[DFT-PBEsol] tetragonal Ca₃CuN₂O [P4/mmm]: volume = 15 Å³ per atom
[DFT-HSE06] hexagonal MgPd₅ [P6̄2m]: volume = 15 Å³ per atom
[PET-OMAD-S (machine-learned potential)] cubic GeIn₃N [Pm3̄m], P = 12 GPa: volume = 18 Å³ per atom
[DFT (LDA)] rock-salt InN [Fm-3m]: volume = 12 Å³ per atom; vs expt.: InN (P63mc): volume 15.39 Å³/atom (diffraction)
[DFT-PBEsol] rocksalt mercuric telluride [Fm3̄m], P = 4 GPa: volume = 26 Å³ per atom; vs expt.: HgTe (F-43m) at ambient pressure: volume 33.85 Å³/atom (diffraction)
[DFT-r2SCAN] orthorhombic GeTa [Immm]: volume = 17 Å³ per atom
[DFT-PBEsol] TaNb3B4 [Pm-3m], +1.6% uniaxial strain along [110]: volume = 12 Å³ per atom
[SevenNet-0 (machine-learned potential)] orthorhombic Co₄Cu₃Ni₅ [Pmm2]: volume = 11 Å³ per atom
[PET-OMat-S (machine-learned potential)] orthorhombic AlAu₄GaY₆ [Cmmm]: volume = 23 Å³ per atom
[DFT-r2SCAN] trigonal Pb₂SSnTe₂ [P3̄m1]: volume = 31 Å³ per atom
[TM] cubic germanium diphosphide (GeP₂) [Pa3̄]: volume = 17 Å³ per atom
[r²SCAN+D3(BJ)] monoclinic MoS₄Te₂W₂ [Cm], under uniaxial strain of -2% in the [010] direction: volume = 20 Å³ per atom
[DFT-r2SCAN] tetragonal CoNi [P4/nmm]: volume = 11 Å³ per atom
[SevenNet-0 (machine-learned potential)] tetragonal Hf₂Pd₁₂ScTi [I4/mmm], under uniaxial strain of -0.5% in the [100] direction: volume = 16 Å³ per atom
[vdW-DF-C09] tetragonal MoN₄Na₂Si [I4̄], (001)-plane biaxial strain: +3%: volume = 14 Å³ per atom
[DFT-PBEsol] tetragonal Mn₄Pd₅ [I4/mmm] (remark: not the ground state): volume = 14 Å³ per atom